First-principles data

r2SCANh predicts that quartz-type gallium(III) phosphate (+1.5% shear strain between [1-100] and [0001]) has a calculated minimum direct band gap of 6.162 eV. Experiment gives unstrained GaPO4 (P3121) a band gap of 7.1 eV.
PBE gives beryllium zirconium cobalt carbide (BeZr2Co5C2) [#127] a net magnetic moment μ of 0.00 μB/atom.
PBE gives potassium tantalum niobium oxide (K2TaNbO6) [#25] (remark: without LO-TO splitting) a top zone-centre optical mode of 790 cm-1.
HSE06@PBE gives In5Ga3Se5S3 [#6] (+3% biaxial strain in the (001) plane) a calculated minimum direct band gap of 0.759 eV.
PBEsol predicts that GeZr3O8 [#166] (on the lattice of HfZr3O8) has a mean NN distance of 2.145 Å and a mean distance d_avg of the 8 nearest atoms from the Ge site of 2.122 Å.
LDA gives chalcopyrite CuInSe2 [I-42d] (remark: without LO-TO splitting) a top zone-centre optical mode of 220 cm-1. When CuInSe2 (I-42d) is measured, the highest zone-centre phonon is 212 cm⁻¹ (unpolarised far-infrared reflectivity).
PBEsol gives a sheet of SnGeSSe (-1% uniaxial strain along a shortest lattice vector) a lattice parameter a of 3.917 Å, a lattice parameter b of 4.205 Å, a mean NN distance of 2.524 Å, a vertical distance between the top and bottom atoms of 8.097 Å, a minimum first-shell coordination distance d_min of Ge of 2.394 Å and a longest Ge–X distance (X = first-shell neighbor) of 2.631 Å.
PBE predicts that zirconium tungsten carbide (ZrWC) [#156] (remark: without LO-TO splitting) has a top zone-centre optical mode of 608 cm-1.